crystal & space group & system & method & remark & result & observed \\
\hline
SiHfO4 & P4/nbm & (100) surface, 10.1 Å film & HSE06@PBE & - & calculated smallest valence-to-conduction band gap at the same k-point 6.005 eV & - \\
ferroelectric NaNO$_{2}$ & - & (110) surface, 11.9 Å thin film & PBE & - & CBM depth below vacuum 3.28 eV & - \\
PtAu & P4/mmm & (101) surface, 9.1 Å film & PBEsol & - & mean nearest-neighbour distance 2.706 Å; distance between the top and bottom atomic planes of the slab 8.119 Å; min. internuclear distance 2.612 Å & - \\
SnVS$_{4}$ & C2/m, no. 12 & ultrathin sheet, 2 ML & PW91 & - & magnetic moment per atom 0.11 μB/atom & - \\
Hf2ZrCN2 & I4/mmm & - & PBE & - & N(E) within ~0.4 eV of E$_{F}$ 0.229 states/eV per atom & - \\
CrTiBr$_{5}$Cl & - & ultrathin sheet & PBE & - & CBM depth below vacuum 4.82 eV & - \\
TaWTiC$_{3}$ & Pm, no. 6 & neutral vacant tantalum site (site 1 of 2), 24-site supercell, all Δμ = 0 relative to the elemental phases & AM05 & doubtful: it includes the strain energy of another functional's geometry & ΔE$_{f}$ 5.05 eV & - \\
VW & Cmmm & (010) surface, 8.8 Å film & LDA & - & calculated bandgap energy 0.00 eV & - \\
D022 Al$_{3}$V & - & (100) surface, 7.5 Å thin film & WC & - & magnetic moment per atom 0.11 μB/atom & - \\
delta-Al$_{3}$Ni$_{2}$ & - & (10-10) surface, 10.5 Å thin film & PBEsol & - & work function Φ 4.53 eV & - \\
ordered Ge$_{0.25}$Si$_{0.75}$ & Cmcm, no. 63 & (110) surface, d$_{slab}$ = 12.7 Å, hydrogen termination & PBEsol & - & ionization potential 4.63 eV & - \\
LiHg$_{3}$ & P6$_{3}$/mmc, no. 194 & (0001) surface, 9.6 Å thin film & PBEsol & - & work function Φ 3.96 eV & - \\
Sn2SeTe & R-3m & - & PBEsol & - & volume per atom 28.4 Å3/atom & - \\
D022 Al$_{3}$Ti & I4/mmm, no. 139 & substitutional germanium on the aluminum site (site 2 of 2), 1 in every 27 substituted & PBEsol & - & substitutional energy -0.17 eV & - \\
CuPt-ordered In$_{0.5}$Ga$_{0.5}$As & R3m, no. 160 & neutral arsenic on the gallium site, 28-site supercell, all Δμ = 0 relative to the elemental phases & r²SCAN & doubtful & ΔE$_{f}$ 1.85 eV & - \\
MgPbI4 & P-3m1 & neutral I vacancy (next to 3 Pb), 24-atom cell & PBE+D3(BJ) & - & total magnetic moment per cell 1.001 μB; largest single-site spin moment (m$_{max}$) 0.129 μB & - \\
Cu4Zn & P-6m2 & Fe substituting for Cu (site 4 of 5), 12.5% Fe & rSCAN & doubtful & N(E) within ~0.4 eV of E$_{F}$ 0.377 states/eV per atom; total magnetic moment per cell 2.867 μB; largest single-site spin moment (m$_{max}$) 2.935 μB & - \\
BiSb$_{3}$Te$_{6}$ & - & substitutional arsenic on the tellurium site (site 1 of 6) in a sheet, 1 in every 12 substituted & PBE & - & calculated maximum bandgap in the neighbourhood of the Fermi energy 0.725 eV; calculated E$_{gap}$ (HOMO-LUMO) 0.000 eV & - \\
Mg3ZnO4 & R-3m & (11-20) surface, 4.5 Å film & PBEsol & - & mean nearest-neighbour distance 2.033 Å; distance between the top and bottom atomic planes of the slab 2.932 Å; min. internuclear distance 1.981 Å & - \\
wurtzite CdTe & P63mc & (11-20) surface, 9.4 Å film & PBEsol & doubtful: it includes the strain energy of another functional's geometry & surface formation energy 0.24 J m-2 & - \\
ordered PdSi$_{0.5}$Ge$_{0.5}$ & Pmc2$_{1}$, no. 26 & (010) surface, 6.2 Å thin film & PET-MAD-S 1.6 (machine-learned potential) & - & surface formation energy 1.57 J m-2 & - \\
AlIn$_{2}$P$_{3}$ & P3m1, no. 156 & neutral vacant phosphorus site (next to 3 Al and 1 In), 24-site supercell, all Δμ = 0 relative to the elemental phases & SevenNet-0 (machine-learned potential) & - & ΔE$_{f}$ 2.88 eV & - \\
ordered In$_{0.6}$Ga$_{0.4}$As & Imm2, no. 44 & - & PET-OMAD-S+D3(BJ) (machine-learned potential) & - & incompressibility 62 GPa & - \\
Sb4Se3S3 & Pmn21 & sheet, 1 layer & r2SCAN+D3(BJ) & doubtful & CBM depth below vacuum 4.27 eV & - \\
VNbTaN$_{3}$ & P3m1, no. 156 & - & r²SCAN & - & N(E) within ~0.4 eV of E$_{F}$ 0.114 states/eV per atom & - \\
Ge$_{2}$SbGaTe$_{5}$ & P3m1, no. 156 & substitutional arsenic on the tellurium site (next to 3 Ga), 20% As doping & rev-vdW-DF2 & - & N(E) within ~0.4 eV of E$_{F}$ 0.396 states/eV per atom & - \\
ZnSb$_{2}$O$_{6}$ & P4$_{2}$/mnm, no. 136 & (001) surface, 18.7 Å thin film & PBE+D3(BJ) & - & calculated smallest valence-to-conduction band gap at the same k-point 0.625 eV & bulk ZnSb2O6 (P42/mnm): band gap = 3.31 eV (single crystal, 295 K, UV-vis absorption edge) \\
AlB$_{2}$P$_{3}$ & P3m1, no. 156 & - & HSEsol & - & calculated smallest valence-to-conduction band gap at the same k-point 2.232 eV & - \\
FeAsS & P2$_{1}$/c, no. 14 & (100) surface, 15.6 Å thin film & LDA & doubtful & mean nearest-neighbour distance 2.191 Å; distance between the top and bottom atomic planes of the slab 13.87 Å; min. internuclear distance 2.089 Å & - \\
MoSSe & - & substitutional bismuth on the molybdenum site (next to 4 S and 2 Se) in a sheet, 8.33% Bi doping & r²SCAN & - & ionization potential 5.58 eV & - \\
Sn2Ge6SeS7 & Cm & - & rev-vdW-DF2 & - & average electron effective mass 0.24 m₀ & - \\
ilmenite-type NiMnO$_{3}$ & - & - & WC & not the ground state & magnetic moment per atom 1.00 μB/atom & saturation moment per atom = 0.152 μB (0 K) \\